Computed values

PBEsol run on FeMnSr2O6 (No. 123), +1.5% equibiaxial strain in (001), other strain components zero finished: max. atomic spin moment ms = 2.843 Bohr magnetons, average in-plane stress (σxx + σyy)/2 (tensile > 0) = 5.758 GPa
PBEsol run on Ti6InAlC2 (P4/mmm) finished: C33 = 337.8 GPa, C44 = 91.70 GPa
PBEsol run on WCoP (No. 62), +1% uniaxial deformation along [010] finished: density of states N(E) averaged over approximately EF ± 0.4 eV = 0.610 states/eV per atom, energy difference ΔE with respect to the unstrained lattice = 0.912 meV/atom, uniaxial tensile stress (negative in compression) = 2.624 GPa
PBEsol run on zinc-blende NiO (F-43m) finished: mean atomic volume = 10.6 Å³/atom [experimental value: NiO (Fm-3m): volume = 9.08 Å³/atom (diffraction)]
CHGNet 0.3.0 (machine-learned potential) run on MgLa2TiO6 (P21/c), -0.8% uniaxial strain along [100] finished: energy difference ΔE with respect to the unstrained lattice = 0.393 meV/atom, uniaxial tensile stress (negative in compression) = -1.239 GPa
revTPSS run on W4SeTe7 (No. 156), -3% [1-100] uniaxial strain, lateral dimensions fixed finished: electron band mass = 0.42 m_e
LDA run on L10 CuAu (No. 123) (remark: doubtful: it includes the strain energy of another functional's geometry) finished: total energy with respect to the P-6m2 structure = -103.5 meV/atom
optB86b-vdW run on TlGaSeTe (Fmmm) (remark: doubtful: it includes the strain energy of another functional's geometry) finished: formation energy per atom = -0.44 eV/atom